{"compound": "trirutile Cr2TeO6", "system": "(001) surface plane, 18.3 Å thick film", "method": "r2SCAN meta-GGA", "largest spin moment on one atom [μB]": 2.572}
{"compound": "OsHfP", "space_group": "P31m, no. 157", "system": "substitutional selenium on the phosphorus site (SeP) (next to 6 Hf and 3 Os), 1 of 9 replaced", "method": "r2SCAN meta-GGA", "lattice constant a [Å]": 6.392, "lattice constant c [Å]": 3.853, "mean distance from the doped site to its 9 nearest neighbours [Å]": 2.691, "change in volume per atom [%]": 0.973}
{"compound": "delafossite AlAgO2", "space_group": "R-3m, no. 166", "method": "DD-RSH-CAM", "computed widest gap near the Fermi level [eV]": 3.567, "computed gap between filled and empty levels [eV]": 3.567, "observed": "band gap 3.2 eV (3-layer polytype, powder, diffuse reflectance)"}
{"compound": "HfV2Ga4", "space_group": "I4/mmm", "system": "(101) surface, 12.0 Å film", "method": "HSEsol", "remark": "doubtful: it includes the strain energy of another functional's geometry", "surface energy [J/m²]": 1.85}
{"compound": "Zn3Hg3S4Se2", "space_group": "Pmm2, no. 25", "method": "r2SCAN meta-GGA", "computed widest gap near the Fermi level [eV]": 0.426, "computed gap between filled and empty levels [eV]": 0.426}
{"compound": "AlN", "space_group": "F-43m", "system": "Cr substituting for Al, 1 in 27", "method": "vdW-DF-cx", "net spin moment of the cell [μB]": 3, "largest spin moment on one atom [μB]": 2.473}
{"compound": "AuKRbSb", "space_group": "Amm2, no. 38", "system": "substitutional nickel on the gold site (NiAu), 1 of 8 replaced", "method": "DFT (PBEsol)", "remark": "doubtful", "computed widest gap near the Fermi level [eV]": 0.581}
{"compound": "Cs2UO2Cl4", "space_group": "C2/m", "system": "neutral U vacancy, 36-atom cell", "method": "N12", "remark": "doubtful", "computed widest gap near the Fermi level [eV]": 0.752}